beryllium (Be) (No. 194) by MS2 -> elastic stiffness c33 378 GPa, elastic stiffness c44 182 GPa, elastic stiffness c66 153 GPa; vs experiment: C33 336.4 GPa (hcp, single crystal, 298 K), C44 154.9 GPa (hcp, single crystal, 298 K), C66 132.8 GPa
cesium hexafluorohafnate (Cs2HfF6) (No. 164) by MS2 -> ΔH_f -3.43 eV/atom
TiBe12 (I4/mmm) by HSE06 -> ΔH_f -0.15 eV/atom
magnesium plumbide (Mg2Pb) (No. 225) by revPBE -> bulk modulus 33 GPa; vs experiment: bulk modulus 38.6 GPa
yttrium platinum antimonide (YPtSb) (No. 216) by PBE -> ΔH_f -1.22 eV/atom
CsCl-type AgLa by rVV10 -> cell volume per atom 28.4 A^3/atom; vs experiment: volume 26.58 Å³/atom (diffraction)
strontium magnesium fluoride (SrMgF4) (No. 4) by AM05 -> cell volume per atom 13.5 A^3/atom; vs experiment: volume 13.31 Å³/atom (298 K, diffraction)
B2 IrY (No. 221) by r2SCAN+rVV10, corrected for spin-orbit coupling -> ΔH_f -0.82 eV/atom; vs experiment: formation enthalpy -132 kJ/mol (powder, direct synthesis calorimetry at 1473 K)